According to r²SCAN+rVV10, AsBaMgSb (#139) has a lowest principal plasma energy of 0.11 eV, a solar absorptance of a flat surface of 55 %, a plasmonic FOM (−Re ε/Im ε) at 555 nm of 0.00, a reflectance at 555 nm of 21 %, a T_vis (daylight, 10 nm thick film) of 70 % and a polarization-dependent reflectance difference (555 nm) of 14 points.
At the r2SCAN level, AsLiMn (#129) shows a m*_DOS,e of 1.24 mₑ, a smallest principal value of the conduction-band effective mass tensor of 0.62 mₑ, a heaviest principal electron mass of 0.83 mₑ, an energy of the next band above the CBM at the same k-point, relative to the CBM of 0.00 eV, a hole density-of-states effective mass of 2.27 mₑ and a minimum eigenvalue of the hole effective-mass tensor of 0.67 mₑ.
According to r²SCAN+U, Li4O5W (#12) has a mass density of 5.57 g/cm3 and a formation energy with respect to competing phases of 13 meV atom⁻¹.
According to r²SCAN+rVV10, CsBH4 (P4/nmm) has a ΔE_f of -0.48 eV/atom. Experiment gives CsBH4 (face-centred cubic, Fm-3m) a formation enthalpy of -63 kcal/mol, or -0.455 eV/atom (298 K).
At the r2SCAN level, As2O6Ru (#162) shows an average volume per atom of 9.9 Å3/atom.
According to r²SCAN+rVV10, F2MoO4Zn2 (#5) has a static relative permittivity of 15.5.
According to HSE06, CaHgSr (#62) has an average volume per atom of 36.1 Å3/atom.
According to r²SCAN+rVV10, AsMnRb (#129) has an average volume per atom of 26.1 Å3/atom. In the lab, it shows a volume of 26.02 Å³/atom (diffraction).
At the r²SCAN with independent particles and HSE06's gap, at 589 nm level, Ag2Al12O24Sr7 (#160) shows a birefringence at 589 nm (if below the direct band gap) of 0.080 and an index of refraction at λ = 589 nm (if hν is below the direct bandgap) of 1.91.
At the r2SCAN level, DyTl4 (#65) (remark: 4f moments left out) shows a magnetic moment per atom of 0.00 μ_B/atom.
At the HSE06 level, LiCdSb (Pnma) shows a theoretical minimum vertical gap between the valence and conduction bands of 0.48 eV.
At the r²SCAN+rVV10 level, RbIF2 (C2/m) shows an average volume per atom of 25.0 Å3/atom.
At the an independent-particle absorption spectrum (r²SCAN, shifted to HSE06's gap) level, MgSiSr (#62) (gap: HSE06, wavelength: 589, thickness: 500) shows a theoretical optical absorption edge minus bandgap of 0.21 eV, a difference in optical absorption threshold between polarizations of 0.73 eV, a linear absorption coefficient at a wavelength of 589 nm of 50.55 per μm, a theoretical maximum solar cell efficiency for a film 500 nm thick of 6.4 %, a 589 nm refractive index of 4.40 and a birefringence at 589 nm of 0.391.
At the r²SCAN, of the electrons alone level, vanadium antimonate (#9) shows a refraction index of 2.575 and a birefringence Δn of 0.412.
According to an independent-particle absorption spectrum (r²SCAN, shifted to HSE06's gap), niobium oxydichloride (#5) (remark: by direct transitions alone, 0.20 eV above the indirect gap) has a photon energy at α = 1 × 10⁴ cm⁻¹ of 2.01 eV.
At the r²SCAN+rVV10, from the Fermi surface level, InNTi2 MAX phase shows an average plasma frequency of 3.32 eV.